Crystal & Symmetry & Method & Volume [Å³ per atom] & measured \\
\hline
BaCoO₂ & #65 & r²SCAN+U & 15.5 & BaCoO2 (P3121): volume 16.62 Å³/atom (diffraction) \\
Li5V4O12F & P21/c & r²SCAN+rVV10 & 10.2 & - \\
MnRuOsSn & #216 & DFT-r2SCAN & 15.0 & - \\
TaMoSe₂S₂ & #13 & DFT-r2SCAN & 21.1 & - \\
Cs4HfIn4SiP8 & I222 & DFT-PBEsol & 28.9 & - \\
LaBiO₃ & #12 & DFT-r2SCAN & 18.7 & - \\
MoOsB2 & Pmc21 & DFT-r2SCAN & 10.1 & - \\
NaSnP & #186 & DFT-r2SCAN & 25.6 & - \\